MACE-MPA-0 (machine-learned potential) gives rhombohedral Hg6PbS7 in R3m a mean atomic volume of 28 A^3/atom.
r2SCAN predicts that rhombohedral ordered Ta0.5Nb0.5Si in R-3m has a mean atomic volume of 17 A^3/atom.
PBEsol gives orthorhombic Sn3HfO8 in Fmm2 (P = 3 GPa) a mean atomic volume of 28 A^3/atom.
PET-MAD-S 1.6 (machine-learned potential) predicts that Hg2PbP2 in P-4m2 (at 1.5 GPa) has a mean atomic volume of 23 A^3/atom.
MACE-MPA-0 (machine-learned potential) gives trigonal Pt3Mo2 in P-3m1 a mean atomic volume of 16 A^3/atom.
r2SCAN predicts that Tl3GeF7 in P4/mbm (-0.8% biaxial strain in the (001) plane) has a mean atomic volume of 17 A^3/atom.
PBEsol gives trigonal ordered Ga0.5Al0.5N in P3m1 (under biaxial strain of +1% in the (11-20) plane) a mean atomic volume of 11 A^3/atom.
LDA gives orthorhombic GeSi4C in Imm2 a mean atomic volume of 17 A^3/atom.
PBEsol predicts that trigonal NiTeSe in P3m1 ([0001] axis strained uniaxially by +1%) has a mean atomic volume of 19 A^3/atom.
PET-MAD-S 1.6 (machine-learned potential) gives CdZn4Se5 in I-4m2 a mean atomic volume of 24 A^3/atom.
LDA gives Sn in Ia-3 a mean atomic volume of 30 A^3/atom. As measured, Sn (I41/amd) has a volume of 27.06 Å³/atom (298 K, diffraction).
PBEsol predicts that CaMgZn4As4 in P2/m (-2.4% biaxial strain in the (001) plane) has a mean atomic volume of 19 A^3/atom.
r2SCAN gives rhombohedral ordered GaAs0.5Sb0.5 in R3m ([0001] axis strained uniaxially by +3%) a mean atomic volume of 26 A^3/atom.
LDA predicts that Ni2Al5 in I4/mmm (+2.4% uniaxial strain along [110]) has a mean atomic volume of 14 A^3/atom.
PET-OMat-S+D3(BJ) (machine-learned potential) gives trigonal In8N5P3 in P3m1 (under biaxial strain of +3% in the (0001) plane) a mean atomic volume of 20 A^3/atom.
PBEsol predicts that orthorhombic HfGeSi2O8 in Imm2 (under biaxial strain of -2% in the (001) plane) has a mean atomic volume of 9 A^3/atom.
PBE+D3(BJ) gives HfPtSe3Te in P3m1 (+1% biaxial strain in the (0001) plane) a mean atomic volume of 24 A^3/atom.
SevenNet-l3i5+D3(BJ) (machine-learned potential) predicts that orthorhombic Ag3PS4 in Pmn21 has a mean atomic volume of 21 A^3/atom. When it is measured, the volume is 21.32 Å³/atom (diffraction).
Stillinger-Weber (force field) gives 10H-ZnS in P63mc (under biaxial strain of +1.6% in the (10-10) plane) a mean atomic volume of 20 A^3/atom. When unstrained ZnS (10-layer polytype, P63mc) is measured, the volume is 19.76 Å³/atom (diffraction).
AM05 predicts that tetragonal ordered KZn0.5Hg0.5Br3 in P4/mmm (P = 4.5 GPa) has a mean atomic volume of 28 A^3/atom.
PBEsol predicts that monoclinic NbTaScLaO8 in P2 has a mean atomic volume of 13 A^3/atom.
r2SCAN gives cubic perovskite FeBaO3 (moments aligned ferromagnetically) a mean atomic volume of 12 A^3/atom. Experiment gives FeBaO3 (R3m) a volume of 13.08 Å³/atom (293 K, diffraction).
vdW-DF-cx predicts that In4BAsSb4 in R3m has a mean atomic volume of 31 A^3/atom.
PBE predicts that orthorhombic In2BPSb2 in Imm2 has a mean atomic volume of 27 A^3/atom.